LDA run on polar orthorhombic (Pca21) Hf0.5Zr0.5O2 with Zn on 3.12% of the cation sites and compensating vacancies on 1.56% of the O sites, (001) film at 0% biaxial strain, one quasi-random Zr16Hf15ZnO63 cell (remark: not checked against measurements) finished: a-axis lattice parameter = 5.190 Å, lattice constant b = 4.995 Å, lattice parameter c = 5.027 Å
LDA run on Hf-substituted perovskite SrTiO3 (1 Hf on Ti sites per 4 formula units), (001) film coherently strained to SrRuO3, space group P1, pseudocubic axes with a ≤ b (remark: not checked against measurements; functionals give different space groups; for one orientation of the dopants) finished: cell length a = 3.864 Å, lattice parameter b = 3.864 Å, c = 3.964 Å, formula unit volume V_fu = 59.19 Å3, mean metal–anion–metal bridging angle between octahedra = 168.2 deg
r2SCAN run on polar orthorhombic (Pca21) Hf0.5Zr0.5O2 with Sc on 6.25% of the cation sites and compensating vacancies on 1.56% of the O sites, (111)-oriented film at 0% biaxial strain, single Hf15Zr15Sc2O63 special quasirandom structure (remark: not checked against measurements) finished: a-axis lattice parameter = 5.252 Å, lattice constant b = 5.048 Å, lattice parameter c = 5.096 Å
PBEsol run on perovskite-phase BaSnO3, I4/mcm phase, (001) film, biaxial strain of -2%, a ≤ b in pseudocubic notation (remark: not checked against measurements) finished: cell length a = 4.040 Å, lattice parameter b = 4.040 Å, c = 4.195 Å, formula unit volume V_fu = 68.46 Å3, mean metal–anion–metal bridging angle between octahedra = 171.4 deg
LDA run on polar orthorhombic (Pca21) ZrO2 with N on 1.56% of the anion sites and F on 1.56% of the anion sites, Zr32O62NF periodic cell, no epitaxial constraint, relaxed lattice (remark: not checked against measurements) finished: a-axis lattice parameter = 5.214 Å, lattice constant b = 5.020 Å, lattice parameter c = 5.039 Å
PBEsol run on Sr-doped zinc-blende Zn0.67Mg0.33O (8.33% of cations replaced), stress-free, Zn28Mg16Sr4O48 SQS supercell, one configuration (remark: not checked against measurements) finished: a-axis lattice parameter = 4.624 Å
PBEsol run on tetragonal Zr2Al in #140 finished: a-axis length = 6.7804 Å, c = 5.3187 Å [measured: a = 6.854, c = 5.501 Å (powder, X-ray diffraction)]
r2SCAN+rVV10 run on cubic rocksalt (B1) AlN with 25% ytterbium substitution on the cation sublattice, stress-free, Al36Yb12N48 SQS supercell, one configuration (remark: not checked against measurements) finished: a-axis lattice parameter = 4.277 Å